Calculated properties

Compound & Space group & Case & Method & Remark & Calculated VBM–CBM gap [eV] & observed \\
\hline
Ga$_{5}$SeS$_{4}$ & Immm, orthorhombic & - & DFT-HSE06 & - & 0.00 & - \\
Zr$_{3}$NbIn$_{2}$C$_{2}$ & P3m1, trigonal & - & HSE12 & - & 0.00 & - \\
Pb$_{5}$Sn$_{2}$Se$_{2}$Te$_{5}$ & R3m, rhombohedral & P = 3 GPa & DFT-HSE06 & - & 0.55 & - \\
C$_{2}$H$_{9}$N$_{4}$Te$_{4}$P & Cc, monoclinic & - & DFT (LDA) & - & 0.92 & - \\
Ta$_{5}$TiGa$_{2}$C$_{2}$ & Amm2, orthorhombic & - & SCAN+rVV10 & - & 0.00 & - \\
CrMn$_{2}$Co & Fm$\bar{3}$m, cubic & - & DFT-HSE06 & doubtful & 0.00 & - \\
C6H14N4O4Te2 & P-1 & - & r2SCAN+D3(BJ)-ATM & - & 1.86 & - \\
chalcopyrite CdGeAs$_{2}$ & I$\bar{4}$2d, tetragonal & P = 1 GPa & HSE12s & - & 0.66 & CdGeAs2 (I-42d) at ambient pressure: band gap = 0.53 eV (0 K) \\
Mg2GeSiO6 & Cc & -2.4% uniaxial strain along [001] & PBE0@PBE & - & 6.19 & - \\
Ti$_{2}$Sn$_{3}$S$_{5}$Se$_{5}$ & Cm, monoclinic & ε$_{biax}$ = +4.5% in the (001) plane & r2SCAN+D3(BJ) & - & 0.25 & - \\
rock-salt TiC & Fm-3m & -0.5% uniaxial strain along [110] & DFT-HSE06 & - & 0.00 & - \\
LaB$_{4}$C$_{4}$ & P$\bar{6}$m2, hexagonal & - & MS2 & - & 0.00 & - \\
wurtzite-derived Mg$_{2}$PN$_{3}$ & - & - & PBEsol+D3(BJ) & - & 3.69 & optical gap = 5.0 eV (at an unstated temperature, by diffuse reflectance spectroscopy) \\
GaAl$_{4}$N$_{5}$ & I$\bar{4}$, tetragonal & uniaxially strained by +2% along [110] & DD-r2SCANH & - & 5.26 & - \\
BaCa$_{3}$Ge$_{4}$O$_{12}$ & Pm, monoclinic & ε$_{biax}$ = -2.4% in the (100) plane & LC-ωPBE & - & 8.99 & - \\
As$_{2}$Se$_{3}$ & - & freestanding sheet, ε$_{biax}$ = -1.2% in plane & HSE06@PBE & - & 1.20 & - \\
Co$_{2}$PdSe$_{4}$ & P$\bar{1}$, triclinic & P$\bar{1}$ ordered phase & PBEsol+DMFT & - & 0.00 & - \\
C7H5NO5 & P-1 & - & mBEEF & - & 2.79 & - \\
Cd2MgSe2Te & P3m1 & - & HSEsol & - & 1.49 & - \\
Ni$_{10}$AlGaAs$_{2}$ & I4/mmm, tetragonal & - & BEEF-vdW & - & 0.00 & - \\
BaCo6As2 & P4/mmm & +1.6% biaxial strain in the (001) plane & DFT-PBEsol & - & 0.00 & - \\
Pd$_{3}$Ag$_{2}$Pb & Cmmm, orthorhombic & - & optB88-vdW & - & 0.00 & - \\
InGa$_{3}$Tl$_{4}$Se$_{8}$ & P3m1, trigonal & using the InGa$_{3}$Al$_{4}$Se$_{8}$ cell parameters & HSE06+D3 & - & 0.95 & - \\
S & P3$_{2}$21, trigonal & - & DFT-HSE06 & - & 3.04 & S (orthorhombic, Fddd): band gap = 2.6 eV \\
Ti$_{5}$Mo$_{3}$ & P4/mmm, tetragonal & - & BEEF-vdW & - & 0.00 & Ti0.625Mo0.375 (alloy, bcc, Im-3m): band gap = 0 eV (a metal, no gap) \\
SrAu$_{2}$GeO$_{4}$ & I222, orthorhombic & uniaxially strained by -2% along [010] & revPBE0 & - & 2.06 & - \\
B$_{6}$As$_{5}$Sb & Cm, monoclinic & ε$_{biax}$ = -2% in the (001) plane & DFT-HSE06 & - & 1.25 & - \\
Be$_{3}$Hg$_{5}$S$_{7}$Se & P3m1, trigonal & - & DFT-PBEsol & - & 0.00 & - \\
Ga$_{7}$N$_{5}$P$_{2}$ & I$\bar{4}$m2, tetragonal & - & DFT-r2SCAN & - & 0.00 & - \\
VCo3 & P63/mmc & -1.5% biaxial strain in the (0001) plane & MS0 & - & 0.00 & - \\
CaSnSb$_{2}$O$_{8}$ & Cmmm, orthorhombic & - & GW (G0W0 from r2SCAN) & - & 2.81 & - \\
K2NiF4-type Sr$_{2}$SnO$_{4}$ & I4/mmm, tetragonal & P = 6 GPa & r2SCANh & - & 4.86 & Sr2SnO4 (Cmce) at ambient pressure: optical gap = 4.6 eV (roughly, at an unstated temperature, by optical absorption) \\